Al2InGa3As6 (Cm) / DFT (r2SCAN) / average volume per atom 24 Å³/atom
ordered In₀.₅Ga₀.₅Sb₀.₅As₀.₅ (P3m1, No. 156), Se at the Sb position, 25% Se substitution / DFT (r2SCAN) / density of states N(E) averaged over approximately E_F ± 0.4 eV 0.191 states/eV per atom
Fe, (001)-cut slab, thickness ≈ 14 Å / DFT (PBEsol) (remark: doubtful) / unit-cell parameter a 2.406 Å / mean NN distance 2.406 Å / thickness between the outermost atoms 12.65 Å
ordered W₀.₅Mo₀.₅SSe (P3m1, No. 156) / HSEsol / theoretical width of the largest electronic gap close to E_F 1.190 eV / theoretical energy gap between occupied and unoccupied states 1.190 eV [expt.: W0.5Mo0.5SSe (alloy, P63/mmc): optical gap = 1.74 eV (nanostructure, UV-Vis absorbance)]
tetragonal rutile SnO₂ / DFT (PBEsol) / average volume per atom 12 Å³/atom [expt.: volume = 11.91 Å³/atom (diffraction)]
ZnGeCSe(11-20) surface (R3m, No. 160), slab thickness = 7.1 Å / PET-OMAD-S (machine-learned potential) / γ_surf 0.7 J m⁻²
InAlO₃ (R3m, No. 160) / PBE0+D3(BJ) / theoretical width of the largest electronic gap close to E_F 4.381 eV / theoretical energy gap between occupied and unoccupied states 4.381 eV
WMo₂S₃Se₃ (Cm, No. 8) / PBE+D3(BJ) (remark: doubtful) / electron effective mass 0.60 m_0